Computed values

- CsCl-type CsBr in Pm-3m, #221: revTPSS energy of formation -1.9 eV/atom; vs experiment: formation enthalpy = -97.5 kcal/mol (single crystal, 298 K)
- tetragonal TmNi2B2C in I4/mmm: vdW-DF-cx longitudinal speed of sound 6.01 km/s, transverse speed of sound 3.03 km/s, Debye temperature 456 K; vs experiment: TmNi2B2C (phase not stated): Debye temperature = 320 K (1.5 to 400 K, calorimetric, specific heat)
- VNaSi$_{2}$O$_{6}$ in C2/c, #15: HSEsol bulk modulus 129 GPa; vs experiment: bulk modulus = 114.7 GPa (single crystal, single-crystal XRD in diamond-anvil cell to 11 GPa)
- D019 CdMg$_{3}$: MS2 energy of formation -0.1 eV/atom; vs experiment: formation enthalpy = -22.6 kJ/mol for CdMg3, or -0.0586 eV/atom (298 K)
- TbB4 in P4/mbm: BEEF-vdW energy of formation -0.6 eV/atom
- Rb$_{4}$GeP$_{4}$Se$_{12}$ in Pca2$_{1}$, #29, geometry optimized at the r²SCAN+rVV10 level: TASK calculated band gap 2.1 eV; vs experiment: Rb4GeP4Se12 (orthorhombic): band gap = 2.0 eV
- skutterudite IrAs$_{3}$: PBE0 bulk modulus 153 GPa; vs experiment: bulk modulus = 150 GPa (skutterudite)
- post-perovskite IrCaO$_{3}$: RPBE lattice constant a 3.229 Å, lattice constant b 9.994 Å, lattice constant c 7.408 Å; vs experiment: a = 3.143, b = 9.857, c = 7.292 Å (on the paper's own axes)
- MnBaF$_{4}$ in Cmc2$_{1}$, #36: vdW-DF3-opt2 isotropic shear modulus 21.2 GPa, isotropic Young's modulus 56.5 GPa, isotropic Poisson's ratio 0.330, elastic constant C11 136 GPa, elastic constant C12 42.1 GPa, elastic constant C13 59.2 GPa
- alpha-CoI2 in P-3m1: GGA-PBE energy of formation 0.0 eV/atom; vs experiment: formation enthalpy = -89 kJ/mol (CdI2 type)
- BaGd2ZnO5 in Pnma: r²SCAN0 (remark: in its own antiferromagnetic order) net moment 0.0 μB/atom
- cubic perovskite IrBaO$_{3}$: BLYP lattice constant a 4.123 Å; vs experiment: a = 4.101 Å (diffraction)
- orthorhombic PbSrO$_{3}$: r²SCAN+D4 energy of formation -2.0 eV/atom; vs experiment: formation enthalpy = -949.4 kJ/mol (powder, 298.15 K, isoperibol solution calorimetry in 6M HCl)
- hexagonal Pd$_{2}$Ge, using the r²SCAN-relaxed structure: RPA energy of formation -0.6 eV/atom
- Zn2MoO4(SeO3) in P21: HSEsol lattice constant a 5.108 Å, lattice constant b 8.306 Å, lattice constant c 7.189 Å, cell angle β 99.28 degrees
- sulvanite Cu3VS4 in P-43m, on the r2SCAN structure: r²SCANh calculated band gap 1.9 eV; vs experiment: optical gap = 1.3 eV (at an unstated temperature, by infrared absorption)